When Al3GaN4 in P-43m, No. 215 is calculated with PBE0, the calculated VBM–CBM gap is 5.4 eV. Experiment gives Al0.75Ga0.25N (alloy, wurtzite, P63mc) a band gap of 5.25 eV (film, 300 K, deep-UV photoluminescence).
When arsenopyrite-type IrN2 (+2.4% uniaxial strain parallel to [010]) is calculated with HSE06, the calculated VBM–CBM gap is 1.2 eV.
We ran HSE06 on TaSi in P-6m2 (on the lattice of TaAs) and found that its calculated VBM–CBM gap is 0.0 eV.
When MgNbSb in P4/nmm is calculated with HSE06, the calculated VBM–CBM gap is 0.0 eV.
We ran LDA on 1T-HfS2 (+0.5% (0001) biaxial strain) and found that its calculated VBM–CBM gap is 0.9 eV. Measurements on unstrained HfS2 (P-3m1) find a band gap of 1.96 eV (indirect).
When CdBr2 in P3m1 is calculated with r2SCAN+rVV10, the calculated VBM–CBM gap is 3.4 eV. In experiments on CdBr2 (R-3m), the band gap is 4.47 eV.
When SbF3 in Ama2, No. 40 (under 0.5 GPa) is calculated with HSE06+D3, the calculated VBM–CBM gap is 5.6 eV. Measurements on SbF3 (Ama2) at ambient pressure find an optical gap of 4.3 eV (UV-vis-NIR absorption edge).
When Ba2LaBiO6 in Fm-3m, No. 225 is calculated with HSE06, the calculated VBM–CBM gap is 3.9 eV. When Ba2LaBiO6 (monoclinic double perovskite, C2/m) is measured, the optical gap is 1.77 eV (powder, diffuse reflectance).
When MnSi4 in I4/mmm, No. 139 is calculated with PBEsol+DMFT, the calculated VBM–CBM gap is 0.0 eV.
When Ni4TiGe3 in Im-3m, No. 229 is calculated with HSE06, the calculated VBM–CBM gap is 0.0 eV.
We ran DD-r2SCANH on Pb4F4I3Br in I4mm and found that its calculated VBM–CBM gap is 3.4 eV.
When Hg2Zn4S3Se3 in P3m1, No. 156 (+2% uniaxial strain parallel to [0001]) is calculated with vdW-DF3-opt2, the calculated VBM–CBM gap is 0.2 eV.
When CaCu2SiO4 in I-42m, No. 121 is calculated with HSEsol, the calculated VBM–CBM gap is 2.1 eV.
When Ta3Si4 in I4/mmm, No. 139 is calculated with HSE06, the calculated VBM–CBM gap is 0.0 eV.
We ran ωB97X on Al3P2As in P3m1, No. 156 (+1.5% (0001) biaxial strain) and found that its calculated VBM–CBM gap is 6.6 eV.
We ran HSE12+SOC on ScS in P-6m2, No. 187 and found that its calculated VBM–CBM gap is 0.0 eV. Experimentally, ScS (Fm-3m) has a band gap of 0 eV (a metal, no gap).
When Ca4Zn2SbAsBi2 in Cm, No. 8 is calculated with PBEsol (remark: doubtful: the gap is so narrow that the bands may be crossed or inverted), the calculated VBM–CBM gap is 0.1 eV.
We ran PBE0-1/3 on BN in F-43m (-0.5% uniaxial strain along [111]) and found that its calculated VBM–CBM gap is 7.2 eV. As measured, unstrained BN (zincblende, F-43m) has a band gap of 6.4 eV (300 K).
When Na2PbGeSe4 in Cm, No. 8 (+0.75% (010) biaxial strain) is calculated with LC-ωPBE, the calculated VBM–CBM gap is 6.8 eV.
When NbVTa2 in Fm-3m, No. 225 (keeping the NbVMo2 lattice) is calculated with HSE06, the calculated VBM–CBM gap is 0.0 eV.
When Ba4CuAu in P2/m, No. 10 is calculated with r2SCAN+rVV10, the calculated VBM–CBM gap is 0.0 eV.
We ran DD-r2SCANH on KO2Cl in C2/c, No. 15 and found that its calculated VBM–CBM gap is 7.6 eV.
We ran HSE06 on RbScGeBr5Cl in P1, No. 1 and found that its calculated VBM–CBM gap is 3.9 eV.
We ran BEEF-vdW on Li4Cu in I4/mmm, No. 139 and found that its calculated VBM–CBM gap is 0.0 eV.